Computed values

Sr$_5$Se$_4$Te (I4/m) by HSE12s+SOC -> computed band gap 2.7 eV
CaAuBiSe$_3$ (P2$_1$/m), (010)-oriented surface, 8.1 Å thick film by DFT-PBEsol -> computed band gap 1.1 eV
V$_5$MoMn$_4$ (P4/mmm), (101)-oriented surface, 11.3 Å thick film by DFT-HSE06 -> computed band gap 0.0 eV
InAlAs$_2$ (P3m1) by evGW0@r2SCAN -> computed band gap 1.5 eV
CoPd, (10-10) film, about 9 Å thick ({211} on the underlying cubic axes), with Pt for the outermost Pd by DFT-PBEsol -> computed band gap 0.0 eV
MgZr$_3$ (Pmmn), (001)-oriented surface, 11.0 Å thick film by DFT (LDA) -> computed band gap 0.0 eV
Cs$_2$PoCl$_2$Br$_4$ (I4/mmm), (101)-oriented surface, 18.8 Å thick film by HISS+SOC -> computed band gap 2.8 eV
Au$_6$Ag$_5$Sn (C2/m), (010)-oriented surface, 13.1 Å thick film by DFT-HSE06 -> computed band gap 0.0 eV
Ba$_2$PbPdO$_4$ (I4/mmm) by DFT (LDA) -> computed band gap 0.0 eV
Rb$_3$BAs$_2$ (C2/c), (110)-oriented surface, 13.0 Å thick film by DFT-HSE06 -> computed band gap 1.7 eV
CsRbLa$_2$O$_4$ (P$\bar{6}$m2), (11$\bar{2}$0)-oriented surface, 5.6 Å thick film by HSEsol -> computed band gap 2.3 eV
FeRh$_5$Ga$_4$ (P4/mmm) by DFT-r2SCAN -> computed band gap 0.0 eV
FeAs, (001) thin film, about 9 Å thick, with phosphorus in place of the outermost arsenic by HISS -> computed band gap 0.0 eV
Sn$_5$Se$_4$ (P2$_1$/c), (010)-oriented surface, 8.5 Å thick film by DFT-HSE06 -> computed band gap 0.0 eV
HfPd5In4 (P4/mmm), (110) surface, 7.0 Å film by r2SCAN+SOC -> computed band gap 0.0 eV
MnCoS$_2$ (P$\bar{4}$m2) by PBEsol+DMFT -> computed band gap 0.0 eV
lithium aluminum selenide (Pna21), (010) slab, thickness t = 16.5 Å by revTPSS -> computed band gap 3.2 eV; vs experiment: bulk LiAlSe2 (Pna21): band gap = 3.6 eV (powder, optical band gap)
La$_8$PtAu$_2$ (C2/m), (110)-oriented surface, 5.0 Å thick film by BLYP -> computed band gap 0.0 eV
Fe$_2$Pd$_4$SeS$_3$ (Cm) by DFT-PBEsol -> computed band gap 0.0 eV
TiCo$_4$Au (F$\bar{4}$3m) by DFT-PBEsol -> computed band gap 0.0 eV
Pb3TeO4I2 (Amm2), (010) surface, 8.6 Å film by DFT-r2SCAN -> computed band gap 1.4 eV
LaTaN2O (Pmc21) by DFT-HSE06 -> computed band gap 2.1 eV; vs experiment: LaTaN2O (phase not stated): optical gap = 2.0 eV (powder, diffuse reflectance onset)
AuTlS$_2$ (P4/mbm) by DFT-HSE06 -> computed band gap 0.8 eV
Hf$_3$ZnO (Cmcm) by AM05 -> computed band gap 0.0 eV
Ga$_4$Si$_2$TeSe (I$\bar{4}$) by DFT-HSE06 -> computed band gap 1.3 eV
MgIn$_8$ (I4/mmm), (001)-oriented surface, 4.9 Å thick film by DFT-HSE06 -> computed band gap 0.0 eV
YSc$_2$InN$_4$ (Imma), (110)-oriented surface, 9.2 Å thick film by DFT-HSE06 -> computed band gap 2.3 eV
Hf$_4$TiN$_5$ (I4/m) by PBEsol+DMFT -> computed band gap 0.0 eV
WMn$_2$Si (Fm$\bar{3}$m), (110)-oriented surface, 8.1 Å thick film by HISS -> computed band gap 0.0 eV
A15 Nb3Ga (Pm-3n) by DFT-PBEsol -> computed band gap 0.0 eV; vs experiment: band gap = 0 eV (a metal, no gap)
MgScHfFe (P4mm), (110) surface, 4.3 Å film by PBEsol+DMFT -> computed band gap 0.0 eV
LaCO (C2/m), (010) surface, 7.9 Å film by r2SCAN+D4 -> computed band gap 3.2 eV